{"compound": "wurtzite gallium(III) arsenide", "system": "+1.5% biaxial strain parallel to (0001)", "method": "Tersoff (force field)", "volume [Å³/atom]": 23, "experiment": "unstrained GaAs (F-43m): volume 22.59 Å³/atom (diffraction)"}
{"compound": "CoMnB2P2", "space_group": "Pm", "method": "PBE", "net moment [μB/atom]": 0.2}
{"compound": "hexagonal Sb4GeTe7", "space_group": "P-3m1", "method": "r2SCAN+rVV10", "volume [Å³/atom]": 32}
{"compound": "iridium(III) bromide", "system": "nanosheet", "method": "PBE", "lowest optical phonon at the zone centre (negative if imaginary) [cm⁻¹]": 75.03}
{"compound": "SnSi3O8", "space_group": "Cmmm", "system": "Cmm2 order", "method": "PBE", "energy relative to the Cmmm order [meV/atom]": 0.000}
{"compound": "AgSbCl4", "space_group": "P3m1", "method": "LDA", "volume [Å³/atom]": 24}
{"compound": "Mn2Cu3LiF12", "space_group": "Cmmm", "method": "PBE+U", "lattice constant a [Å]": 6.664, "lattice constant b [Å]": 6.742, "lattice constant c [Å]": 9.595}
{"compound": "MoHfTe4", "space_group": "Pm", "system": "in the unit cell of TiMoTe4", "method": "rev-vdW-DF2", "density of states within about 0.4 eV of the Fermi level [states/eV per atom]": 0.579}
{"compound": "Li4NCl", "space_group": "R-3m", "system": "ε_biax = -3% in the (0001) plane, all other strains zero", "method": "PBEsol", "mean distance to the nearest neighbour [Å]": 2.038, "shortest distance from Cl to its first shell of neighbours [Å]": 2.443, "longest distance from Cl to its first shell of neighbours [Å]": 2.443}
{"compound": "epsilon-cobalt monosilicide", "system": "-4.5% biaxial strain parallel to (001)", "method": "GFN1-xTB (tight binding)", "volume [Å³/atom]": 11}
{"compound": "Sn2ZnMgO6", "space_group": "R3", "method": "r2SCAN", "energy of formation [eV/atom]": -2.0}
{"compound": "BeLiP", "space_group": "P4/nmm", "method": "PBE", "density [g/cm³]": 2.000, "mean distance to the nearest neighbour [Å]": 2.344, "lattice constant a [Å]": 3.605, "lattice constant c [Å]": 5.994, "mean distance from the P site to its 4 nearest neighbours [Å]": 2.228, "experiment": "density 1.98 g/cm³ (anti-PbFCl type), a = 3.617, c = 6.032 Å"}